Q: What does Boltzmann equation in r2SCAN+U give for Dy2MnTcO6 [No. 14] (temperature: 300) (remark: without scattering by spins)?
A: The average lattice thermal conductivity at 300 K from the Boltzmann transport equation with r2SCAN+U is 2.83 W/(m K) and the r2SCAN+U BTE phonon thermal conductivity κph in the direction of poorest heat conduction at 300 K is 2.67 W/(m K).

Q: What does r2SCAN give for MnGaGe [P4/nmm]?
A: The largest atomic magnetic moment is 3.43 μB, the magnetisation μ0M is 0.00 T, the Fermi-level spin polarization magnitude is 0.00 % and the energy by which FM order is favored over the best competing order is -19 meV per magnetic atom.
In the lab, it shows an ordered moment of 1.66 μB (Cu2Sb type, for Mn, M(I) site) and a saturation magnetisation of 0.417 T (293 K).

Task: estimate the r2SCAN+rVV10 result for NbSe4 [No. 2].
Answer: V/N 24.8 Å^3/atom

Q: What does r2SCAN, from the optical spectrum give for Ca2Cu12Zn5 [No. 166]?
A: The plasma frequency of the conduction electrons is 5.50 eV.

Task: estimate the r2SCAN result for LiIn5O8 [No. 216].
Answer: r2SCAN phonon thermal conductivity in the a direction at 300 K from Boltzmann transport theory 11.72 W/(m K), BTE-calculated b-direction phonon thermal conductivity κph at 300 K in r2SCAN 11.72 W/(m K), lattice thermal conductivity along the c axis at 300 K (BTE, r2SCAN) 11.72 W/(m K), cutoff MFP giving half of the total lattice thermal conductivity at 300 K by the BTE with the r2SCAN meta-GGA 113.5 nm, average lattice thermal conductivity κL at 300 K without isotope scattering (Boltzmann transport equation, r2SCAN) 11.76 W/(m K) and fractional four-phonon contribution to the inverse lifetime of heat-carrying phonons at 300 K from Boltzmann transport theory at the r2SCAN level 4.7 %

Task: estimate the r2SCAN result for Sc5Zr5Ga6 [No. 38].
Answer: frequency of the highest optical mode at q = 0 neglecting LO–TO splitting 300 1/cm, min. optical phonon freq. 33 1/cm and phonon ω_rms 170 1/cm

Task: estimate the r2SCAN result for Nb3Te2 [No. 139].
Answer: rms electron velocity at the Fermi level 5.65 10⁵ m/s and average plasma frequency parallel to the layers calculated with r2SCAN 5.06 eV

Task: estimate the r2SCAN+rVV10 result for La2BiTe [No. 166].
Answer: net magnetization 0.00 Bohr magnetons per atom

Q: What does strained cells' stresses (r2SCAN+rVV10) give for TlLaF4 [No. 123]?
A: The longitudinal modulus M passed to AMSET is 99 GPa.

Task: estimate the r2SCAN+rVV10 result for the ZnSnAsP (021) surface [No. 9] (remark: may be polar).
Answer: specific surface energy 0.98 J/m2

Q: What does r2SCAN give for Y4GeTe3 [Cmmm]?
A: The K0 is 64 GPa.

Q: What does r2SCAN give for Ti8O13 [No. 148]?
A: The ΔEf is -3.20 eV/atom.

Task: estimate the r2SCAN+DMFT at 600 K with no U on the anions result for Ag2NiO2 [No. 12].
Answer: DMFT optical spectral weight below 0.5 eV relative to band theory 77 %, visible light transmittance of a 10 nm film (DMFT) 47.1 %, α_sol (flat metal surface, DMFT) 50 %, optical absorption coefficient α at λ = 633 nm (DMFT) 34.3 per μm, reflectivity at 633 nm (DMFT) 38 % and energy gap of the paramagnetic phase in the DMFT optical-response calculation 0.0 eV
In experiments on Ag2NiO2 (C2/m), the band gap is 0 eV (a metal, no gap).

Task: estimate the r2SCAN result for HoPtIn [No. 189] (remark: 4f moments left out).
Answer: net magnetization 0.00 Bohr magnetons per atom

Task: estimate the r2SCAN+rVV10 result for the CrB-type YGe (101) surface [No. 63].
Answer: work function Φ 3.71 eV

Task: estimate the r2SCAN result for the chalcopyrite magnesium germanium phosphide (116) surface (remark: may be polar).
Answer: specific surface energy 0.89 J/m2

Task: estimate the r2SCAN result for Li2VF4 [No. 74].
Answer: ΔEf -3.11 eV/atom

Q: What does anisotropic Eliashberg theory in PBEsol give for SmPtGe [Pnma]?
A: The superconducting transition temperature from anisotropic Eliashberg theory is 1.5 K.

Q: What does r2SCAN give for lutetium scandate [No. 185]?
A: The r2SCAN phonon thermal conductivity in the a direction at 300 K from Boltzmann transport theory is 9.25 W/(m K), the BTE-calculated b-direction phonon thermal conductivity κph at 300 K in r2SCAN is 9.25 W/(m K), the lattice thermal conductivity along the c axis at 300 K (BTE, r2SCAN) is 8.69 W/(m K), the cutoff MFP giving half of the total lattice thermal conductivity at 300 K by the BTE with the r2SCAN meta-GGA is 59.2 nm, the average lattice thermal conductivity κL at 300 K without isotope scattering (Boltzmann transport equation, r2SCAN) is 9.07 W/(m K) and the fractional four-phonon contribution to the inverse lifetime of heat-carrying phonons at 300 K from Boltzmann transport theory at the r2SCAN level is 7.1 %.
Experimentally, LuScO3 (cubic sesquioxide, Ia-3) has a thermal conductivity of 3.9 W/(m K) (single crystal, undoped).

Task: estimate the G0W0@r2SCAN result for SrBiO3 [No. 14].
Answer: computed Eg^dir (G0W0, no excitonic effects) 2.13 eV

Task: estimate the r2SCAN result for the TiVAl2 (203) surface [No. 123].
Answer: specific surface energy 1.87 J/m2

Q: What does r2SCAN give for ordered Mg0.2Zn0.8Se [No. 156]?
A: The V/N is 23.4 Å^3/atom.

Task: estimate the r2SCAN+rVV10 result for ordered HoTe0.2S0.8 [No. 166] (remark: 4f moments left out).
Answer: net magnetization 0.00 Bohr magnetons per atom

Task: estimate the r2SCAN+DMFT at 600 K with a fixed double counting result for Dy5Co2Au [No. 140] (remark: with mostly assumed scattering).
Answer: DMFT power factor in the paramagnetic state at 600 K 0.0 μW/(cm K²) and paramagnetic DMFT electronic thermal conductivity at 600 K 13.6 W/(m K)

Q: What does r2SCAN give for the NbAu (001) surface [No. 67]?
A: The work function Φ is 4.28 eV.

Task: estimate the r2SCAN+U with independent particles and r2SCAN+U's gap, where absorption reaches 1 per μm result for iron(II) titanate [No. 2] (gap: own, wavelength: 589, thickness: 500) (remark: by direct transitions alone, 0.07 eV above the indirect gap).
Answer: photon energy at which the absorption coefficient reaches 1 μm⁻¹ 2.06 eV

Task: estimate the Boltzmann equation in PET-OMat, on a structure that the potential relaxed and DFT didn't result for V2SiO4 [No. 227] (temperature: 300) (remark: without scattering by spins).
Answer: κph,b (300 K, MLIP + BTE) 26.32 W/(m K) and lattice contribution to the c-axis thermal conductivity at 300 K from Boltzmann transport theory with a machine learning potential (MLP) 26.32 W/(m K)

Task: estimate the r2SCAN+rVV10 result for CdSiAsP [No. 9].
Answer: K0 78 GPa

Q: What does r2SCAN give for ordered CuGa0.5Al0.5Te2 [No. 82]?
A: The K0 is 55 GPa.

Q: What does r2SCAN give for sulvanite Cu3VS4?
A: The net magnetization is 0.00 Bohr magnetons per atom.

Q: What does r2SCAN, from the optical spectrum give for Ti3SnN [No. 221]?
A: The plasma frequency of the conduction electrons is 3.53 eV.

Task: estimate the r2SCAN result for Ti5Tl [No. 155].
Answer: hyperbolic window width ΔE 0.00 eV, C*ab 2, CIE L* 81, a* value -2, b* value 2 and minimum ħω_p over polarizations 1.71 eV